Rh3Nb in No. 221 | PET-OMAD-S (machine-learned potential) | volume: 14.2 Å^3/atom; vs experiment: volume 14.43 Å³/atom (diffraction)
ordered Na0.75Li0.25N3 in No. 12 | DFT-PBEsol | hole conductivity effective mass (directional harmonic mean): 2.217 m0 | E_mix (ref. LiN3 and NaN3, both C2/m): 10.55 meV/atom
CrMn2GeS6 in No. 146, neutral Li_i center, 30 atoms per supercell | DFT-r2SCAN | mean density of states in a window of roughly ±0.4 eV centred on EF: 0.299 states/eV per atom | spin polarization near EF: 53.98 % | total spin magnetic moment of the cell: 31.89 μ_B | maximum local spin moment: 4.062 μ_B
Al2InN3 in No. 44, neutral Vac_N center (next to 2 Al), 54 atoms per supercell | r2SCAN+D4 | calculated largest Eg near the Fermi energy: 1.688 eV | calculated gap between the highest occupied and lowest unoccupied levels: 0.289 eV
Rh2SrSiGe in No. 129, (110) surface, 8.5 Å thick | DFT-r2SCAN | mean density of states in a window of roughly ±0.2 eV centred on EF: 0.465 states/eV per atom
Ni3V2 in No. 63, (100) surface, 12.6 Å thick | PBEsol+DMFT | max. long-lived d moment (PM state): 1.006 μ_B | instantaneous d-shell moment (maximum over sites): 2.142 μ_B | ratio of the quasiparticle effective mass to the band mass: 1.865
SnZn6Sc6Si2 in No. 12 | DFT-r2SCAN | mean density of states in a window of roughly ±0.4 eV centred on EF: 0.625 states/eV per atom | E_mix (ref. Sc2Zn2Sn and Sc2Zn2Si, both Cmmm): 10.86 meV/atom
InZnAg2 in No. 139 | BEEF-vdW | mean density of states in a window of roughly ±0.4 eV centred on EF: 0.302 states/eV per atom
Sr2CaAu2 in P4/mbm, (100) surface, 12.1 Å film | DFT-r2SCAN | mean density of states in a window of roughly ±0.2 eV centred on EF: 0.601 states/eV per atom
Sc4As3Se in No. 221, Br_Se center, sublattice concentration 1/4 | SG4 | mean density of states in a window of roughly ±0.4 eV centred on EF: 0.272 states/eV per atom
gadolinium niobate in No. 15, (010) surface, 11.0 Å thick | HISS | valence band maximum below the vacuum level: 8.74 eV
Zr2HfS3Te3 in No. 1, P_S center (next to 2 Hf and 1 Zr), sublattice concentration 1/12 | rVV10 | mean density of states in a window of roughly ±0.4 eV centred on EF: 0.219 states/eV per atom
Be2SrN2 in No. 140, (100) surface, 8.4 Å thick | DFT-r2SCAN | calculated Eg: 2.00 eV
Pd9Cr2Sc in No. 123, neutral Vac_Pd center (site 1 of 4), 48-atom host supercell, chemical potentials taken from the elemental phases | DFT-PBEsol (remark: not the ground state) | formation energy: 1.80 eV
Li6S2Se in No. 139 | DFT-PBEsol | low-frequency dielectric constant: 7.8
LaRuPdSi2 in I-4m2 | r2SCAN+SOC (remark: doubtful: it includes the strain energy of another functional's geometry) | E_f: -0.91 eV/atom
Zr4Mg3 in No. 139, (101) surface, 9.1 Å thick | DFT-r2SCAN | work function Φ: 3.37 eV
Al9CoRuMo in No. 146 | DFT-PBEsol | mean density of states in a window of roughly ±0.4 eV centred on EF: 0.383 states/eV per atom | spin polarization near EF: -33.54 % | maximum local spin moment: 0.949 μ_B
Sc2Ga3Al3N8 in Pm, neutral N vacancy (next to 1 Al and 3 Sc), 32-atom cell | TASK | total spin magnetic moment of the cell: 1 μ_B | maximum local spin moment: 0.199 μ_B
AlIr2Mg2 in No. 71, (100) surface, 5.8 Å thick | DFT-r2SCAN | surface energy per unit area: 1.96 J/m²
NaAlSe2 in C2/m, (001) surface, 16.9 Å film | optB88-vdW | valence band maximum below the vacuum level: 6.39 eV
ordered Sn0.4Si0.2Ge0.4 in No. 12, (100) surface, 9.4 Å thick | DFT-r2SCAN (remark: doubtful) | mean density of states in a window of roughly ±0.2 eV centred on EF: 0.519 states/eV per atom
scheelite-type barium molybdate in No. 88, W_Mo center, sublattice concentration 1/4 | HISS | calculated largest Eg near the Fermi energy: 6.529 eV | calculated gap between the highest occupied and lowest unoccupied levels: 6.529 eV; vs experiment: undoped BaMoO4 (scheelite, I41/a): optical gap 4.3 eV (powder, solid-state synthesis at 900 C, crystallite size 154 nm, UV-Vis absorption)
ordered TiIn0.8Al0.2 in No. 123, (101) surface, 8.7 Å thick | DFT-r2SCAN | mean density of states in a window of roughly ±0.2 eV centred on EF: 0.904 states/eV per atom
Hf2Zr3S7Se3, V substituting for Hf (next to 2 S and 4 Se) in a sheet, 1 in 4 | vdW-DF-C09 | total spin magnetic moment of the cell: 1 μ_B | maximum local spin moment: 1.044 μ_B
Hf2SrN3 in No. 71 | rev-vdW-DF2 | mean density of states in a window of roughly ±0.4 eV centred on EF: 0.253 states/eV per atom
Cd2ZnPbSSe3 in No. 6 | DFT-PBEsol | volume: 27.1 Å^3/atom
NiTeS in No. 156, atomically thin sheet, layer count 2 | r2SCAN+D3(BJ) | mean NN distance: 2.382 angstrom | thickness excluding van der Waals radii: 7.421 angstrom | average layer-to-layer distance: 4.923 angstrom
Ta4Ru3Al in P4/mmm, (110) surface, 4.2 Å film | r2SCAN+D3(BJ)-ATM | surface energy per unit area: 2.51 J/m²
Mg2In3GaO8 in R-3m, neutral Ga-on-In antisite, 56-atom cell, from the pure elements | DFT-r2SCAN | formation energy: -0.71 eV
MoAgLiO4 in No. 82, (100) surface, 10.1 Å thick | DFT-PBEsol | calculated Eg: 2.74 eV
4H-silver iodide | r2SCAN+D3(BJ) | hole conductivity effective mass (directional harmonic mean): 0.677 m0